Q: What does r²SCAN give for Tl2ReBr6 (thallium rhenium bromide) in Fm-3m?
A: The average volume per atom is 31.2 Å³ per atom.

Task: estimate the r²SCAN result for VNiP in Pnma.
Answer: average volume per atom 11.7 Å³ per atom

Task: estimate the r²SCAN result for LiNbCo2H6 (lithium niobium cobalt hydride) in Fm-3m.
Answer: average volume per atom 6.8 Å³ per atom

Task: estimate the r²SCAN result for MnAlSb2O6 in P1.
Answer: average volume per atom 15.3 Å³ per atom

Q: What does r2SCAN+rVV10 give for Pd2SBr2 in I41/amd?
A: The average volume per atom is 28.6 Å³ per atom.

Task: estimate the r2SCAN+U result for Mg2MnWO6 (magnesium manganese tungsten oxide) in P21/c.
Answer: average volume per atom 10.7 Å³ per atom

Q: What does r²SCAN give for the Ta-Co-Ir compound TaCo2Ir in I4/mmm?
A: The average volume per atom is 13.3 Å³ per atom.

Task: estimate the r2SCAN+rVV10 result for the Ba-Au-Bi compound Ba2AuBi6 in Fm-3m.
Answer: average volume per atom 33.4 Å³ per atom

Q: What does r2SCAN+rVV10 give for K2Pd3Se4 (potassium palladium selenide) in Fddd (non-spin-polarized)?
A: The average volume per atom is 24.8 Å³ per atom.

Task: estimate the r2SCAN+rVV10 result for SbIBr2Cl8 in P-1.
Answer: average volume per atom 29.3 Å³ per atom

As measured, CaNiH3 (Pm-3m) has a volume of 8.96 Å³/atom (diffraction).
Q: What does GGA-PBEsol give for CaNiH3 in Pm-3m?
A: The average volume per atom is 8.4 Å³ per atom.

Q: What does r²SCAN give for CaAu5Si (calcium gold silicide) in P4/mmm?
A: The average volume per atom is 18.9 Å³ per atom.